Calculations on a free-standing 2D crystal of SiGe$_3$H (outermost H replaced by F) with PBEsol (remark: doubtful: the gap is so narrow that the bands may be crossed or inverted) yield a calculated smallest direct gap of 0.141 eV.

With r2SCAN, we obtain for ordered Hf$_{1.5}$Zr$_{1.5}$SiO$_8$ [F222] an energy of mixing from Zr3SiO8 and Hf3SiO8 in the P-43m structure of 0.818 meV/atom.

Calculations on Ti$_3$Co$_2$NiSi$_3$ [Amm2] with PBE yield a density of states within about 0.4 eV of the Fermi level of 0.768 states/eV per atom.

Calculations on a sheet of MoPBr [R3m] (1 layer) with r2SCAN (remark: doubtful) yield an ionization potential of 3.57 eV.

Calculations on alpha-quartz silicon(IV) oxide [P3$_2$21] with LDA (remark: doubtful: it includes the strain energy of another functional's geometry) yield a formation energy of -3.17 eV/atom. When it is measured, the formation enthalpy is -910.9 kJ/mol (298 K, Kubaschewski thermochemical tables).

Calculations on C incorporated on the N sublattice (site 3 of 6) in GaSc$_2$Al$_3$N$_6$ [Amm2] (8.33% C-doped) with LDA yield a calculated widest gap near the Fermi level of 1.292 eV and a calculated gap between filled and empty levels of 0.000 eV.

Calculations on a neutral Mo interstitial in Mo2SSe3 [P3m1] (24-atom cell, from the pure elements) with rev-vdW-DF2 (remark: doubtful: it includes the strain energy of another functional's geometry) yield a formation energy of 3.30 eV.

With MACE-MPA-0 (machine-learned potential), we obtain for the (100) surface of In2Ga3N2As3 [Imm2] (7.8 Å film) a surface energy of 0.44 J/m2.

With PBEsol, we obtain for the (100) surface of Ga2InPAs2 [I-4m2] (8.1 Å film) a mean distance to the nearest neighbour of 2.431 Å, a distance between the film's outermost nuclei of 6.741 Å and a shortest distance between two atoms of 2.334 Å.

With PBEsol, we obtain for a neutral Al monovacancy (site 2 of 4) in ordered Al$_{0.8}$Ga$_{0.2}$N [R3m] (40-atom simulation cell) (remark: doubtful) a net spin moment of the cell of 1.048 μB.

Calculations on the (111) surface of Ag3Zn [Pm-3m] (6.9 Å film) with PBEsol yield a work function of 4.52 eV.

Calculations on the (010) face of TiNbSi$_4$ [Amm2] (3.6 Å thin film) with PBEsol yield a density of states within about 0.2 eV of the Fermi level of 0.968 states/eV per atom.

Calculations on AlBN2 [Cm] with PET-OMat-S (machine-learned potential) yield a volume of 8.8 Å³/atom.

Calculations on zinc-blende aluminium antimonide with PBEsol yield a volume of 29.3 Å³/atom. In experiments on it, the volume is 28.86 Å³/atom (diffraction).

With PBEsol, we obtain for ordered Sc$_{0.5}$Al$_{0.5}$N [Pmn2$_1$] a highest zone-centre vibration of the computed cell of 689.4 cm⁻¹.

With PBE, we obtain for Au incorporated on the Co sublattice (next to 6 Co and 6 Cu) in Co$_2$CuAg [P$\bar{6}$m2] (25% Au-doped) a density of states within about 0.4 eV of the Fermi level of 0.874 states/eV per atom, a spin polarisation near the Fermi level of -63.11 % and a largest spin moment on one atom of 1.783 μB.

With PW91, we obtain for the (010) face of Cd$_2$ZnS$_2$Se [Imm2] (4.1 Å thin film) (remark: doubtful: it includes the strain energy of another functional's geometry) a surface energy of 0.35 J/m2.

With r²SCAN+rVV10, we obtain for a neutral Te monovacancy (site 1 of 3) in ordered W$_{0.5}$Mo$_{0.5}$S$_{0.5}$Te$_{1.5}$ [P3m1] (24-atom supercell, referenced to the pure elements) (remark: doubtful: it includes the strain energy of another functional's geometry) a formation energy of 2.45 eV.

Calculations on CuGaSSe [P3m1] with PET-OMat-S (machine-learned potential) yield a lowest optical phonon at the zone centre (negative if imaginary) of 51.68 cm⁻¹.

Calculations on the (11$\bar{2}$0) face of Cd$_3$SeTe$_2$ [P3m1] (9.2 Å thin film) with bond-order (force field) yield a surface energy of 0.60 J/m2.

With revPBE, we obtain for InSn [P4/mmm] a density of states within about 0.4 eV of the Fermi level of 0.536 states/eV per atom.

Calculations on a neutral Sc-on-Sn antisite defect in SnSc$_2$Te$_4$ [R$\bar{3}$m] (28-atom supercell, referenced to the pure elements) with rev-vdW-DF2 yield a formation energy of -1.41 eV.

With PBEsol, we obtain for a neutral Al vacancy in AlCu2GaO4 [P-3m1] (32-atom cell) a mean outward shift of the defect site's first shell of neighbours of 0.157 Å and a largest shift of a host atom of 0.159 Å.

Calculations on a free-standing 2D crystal of MoS$_2$ (moly disulfide) with HSE06 yield a calculated widest gap near the Fermi level of 2.314 eV and a calculated gap between filled and empty levels of 2.314 eV.

Calculations on a neutral Ag-on-S antisite in AgInSTe [R3m] (28-atom cell, from the pure elements) with MACE-MPA-0 (machine-learned potential) yield a formation energy of 1.31 eV.

Calculations on the (110) face of TaNbWC$_3$ [I4mm] (4.4 Å thin film) with LDA yield a density of states within about 0.2 eV of the Fermi level of 0.419 states/eV per atom.

With AM05, we obtain for the (110) face of zinc-blende boron monophosphide (20.8 Å thin film) an ionization potential of 5.37 eV.

With PBE, we obtain for ZrN (zirconium(III) nitride) [P6$_3$/mmc] a formation energy of -1.71 eV/atom. In the lab, ZrN (Fm-3m) shows a formation enthalpy of -87 kcal/mol, or -1.89 eV/atom (298 K).

With PBEsol, we obtain for the (11$\bar{2}$0) face of ordered Cd$_{0.5}$Zn$_{0.5}$Se [R3m] (6.2 Å thin film) an ionization potential of 5.66 eV.

Calculations on the (100) face of ordered Hg$_{0.5}$Zn$_{0.5}$F$_2$ [Cmmm] (14.0 Å thin film) with LDA yield a surface energy of 0.44 J/m2.

Calculations on the (100) surface of SnSi [Pmma] (4.3 Å film, hydrogen-capped) with PBE yield an ionization potential of 4.18 eV.

Calculations on K2NaAlAs2 [Ibam] with LDA yield a calculated band gap of 0.88 eV.